Calculated properties

Mn3Co5RuBi3 in Imm2, orthorhombic; DFT-r2SCAN; V/N 14.7 Å³/atom
ZrSn2S2Se4 in C2/m, monoclinic; rev-vdW-DF2; V/N 25.6 Å³/atom
Al2B3N5 in Imm2; DFT (LDA); V/N 7.4 Å³/atom
Hf2PtAl3 in Cmmm; DFT-r2SCAN; V/N 17.2 Å³/atom
cubic pyrochlore calcium pyrotantalate, under 5 GPa pressure; GAM; V/N 12.9 Å³/atom [lab value: Ca2Ta2O7 (Fd-3m) at ambient pressure: volume = 12.67 Å³/atom (diffraction)]
ScMoV4 in F-43m; DFT-HSE06; V/N 14.9 Å³/atom
ordered Cd0.75Zn0.25Se in Cm, monoclinic; r2SCAN+D3(BJ); V/N 26.8 Å³/atom
CaZnAl in Imma, orthorhombic; PET-OMAD-S (machine-learned potential); V/N 19.9 Å³/atom